| crystal | symmetry | case | theory | remark | result | lab value |
|---|---|---|---|---|---|---|
| orthorhombic AuCs₃Ge₄ | Pmmn, orthorhombic | -0.5% strain applied along the [010] axis | DFT (PBEsol) | - | calculated smallest direct gap 0.976 eV | - |
| tetragonal BiSbO₄ | I4₁/amd, tetragonal | at the lattice parameters of BiVO₄ | DSH | - | calculated band gap 4.03 eV | - |
| orthorhombic SO₂ | Aea2, orthorhombic | 6 GPa | DFT (r2SCAN) | - | mean electron effective mass 1.64 m_e | - |
| tetragonal Ni₂NpGe₂ | P4/mmm, tetragonal | +1% strain applied along the [001] axis | DFT (PBEsol) | - | net magnetic moment 0.00 μB/atom | - |
| W6AgSe8 | R-3 | - | DFT (PBEsol) | - | elastic constant C33 201.8 GPa; elastic constant C44 33.55 GPa; Poisson's ratio (Hill average) 0.332; longitudinal speed of sound in a polycrystal 3.302 km/s; transverse speed of sound in a polycrystal 1.658 km/s; elastic Debye temperature 204.5 K | - |
| orthorhombic InFeSi₂ | Cmcm, orthorhombic | - | r²SCAN-L | - | density of states within about 0.2 eV of the Fermi level 0.425 states/eV per atom | - |
| pyrochlore In₂Ge₂O₇ | - | (111) in-plane biaxial strain of -1.5% | hybrid DFT (HSE06) | - | volume 10.3 Å³/atom | unstrained In2Ge2O7 (C2/m): volume 12.73 Å³/atom (300 K, diffraction) |
| monoclinic In₂Ba₃As₂P₂ | Cm, monoclinic | - | r²SCAN0 | - | calculated band gap 1.62 eV | - |
| In2Al3As4Sb | Imm2 | - | revPBE0 | - | calculated band gap 1.94 eV | - |
| Cu2Cr3TaS8 | R-3m | spins 120° order | HISS | doubtful | calculated band gap 0.49 eV | - |
| cotunnite HfO2 | Pnma | -1% uniaxial strain along [010] | DFT (r2SCAN) | - | onset of strong absorption (10 per μm) 5.723 eV; reflectance at 589 nm 15.81 %; refractive index at 589 nm 2.320; extinction coefficient at 589 nm 0.000; refractive index at 193 nm 3.243; extinction coefficient at 193 nm 0.509 | unstrained HfO2 (phase not stated): refractive index 1.95 (infrared) |
| monoclinic GaAgSO | Pc, monoclinic | ordering with P1 symmetry, 50% of pairs unlike | hybrid DFT (HSE06) | doubtful: it includes the strain energy of another functional's geometry | energy relative to the I212121 order 12.50 meV/atom | - |
| monoclinic Si₂C₃ | C2/m, monoclinic | - | DFT (r2SCAN) | - | lattice constant a 15.69 Å; lattice constant b 3.016 Å; lattice constant c 4.380 Å; density 3.075 g/cm³; mean distance to the nearest neighbour 1.728 Å; β of the conventional cell 106.1 ° | - |
| tetragonal ZnPt₅Si | P4/mmm, tetragonal | - | hybrid DFT (HSE06) | without LO-TO splitting | highest zone-center phonon frequency 379 cm-1 | - |
| orthorhombic NiRh₄Mo₃ | Cmm2, orthorhombic | - | DFT (PBEsol) | - | lowest optical phonon at the zone centre (negative if imaginary) 99.93 cm⁻¹ | - |
| Ba2LaTaO6 | P21/c | +2.25% shear strain between [001] and [010] | hybrid DFT (HSE06) | - | calculated band gap 5.08 eV | - |
| trigonal ordered MoS₀.₅Se₁.₅ | P3m1, trigonal | +3% biaxial strain parallel to (0001), zero out-of-plane strain | HSE06@PBE | - | calculated band gap 0.75 eV | - |
| monoclinic Hg₃PI₃ | Pm, monoclinic | - | DFT (r2SCAN) | - | transverse speed of sound in a polycrystal 0.937 km/s; elastic Debye temperature 94.69 K | - |
| rhombohedral ordered K₀.₅Na₀.₅SrCl₃ | R3, rhombohedral | +2.25% strain along the [112̄0] axis, no transverse cell relaxation | hybrid DFT (HSE06) | - | mean electron effective mass 0.44 m_e | - |
| monoclinic PdTa₂S₆ | C2/m, monoclinic | +1.5% biaxial strain parallel to (001), zero out-of-plane strain | r²SCAN+D3(BJ) | doubtful: the gap is so narrow that the bands may be crossed or inverted | calculated band gap 0.06 eV | PdTa2S6 (C2/m): band gap 0.82 eV (nanostructure, 3 layers) |
| orthorhombic Al₂GaCo | Cmcm, orthorhombic | - | DFT (PBEsol) | - | bulk modulus 118 GPa | - |
| trigonal Pt₃Ti₂S₄Se₆ | P3m1, trigonal | 8 GPa | r²SCAN+D3(BJ) | - | density of states within about 0.4 eV of the Fermi level 0.327 states/eV per atom | - |
| tetragonal Al₄CoCu₂ | P4/mmm, tetragonal | - | DFT (LDA) | - | formation energy -0.33 eV/atom | - |
| orthorhombic MoVSi | Pnma, orthorhombic | - | PET-OMat-S (machine-learned potential) | - | formation energy -0.32 eV/atom | - |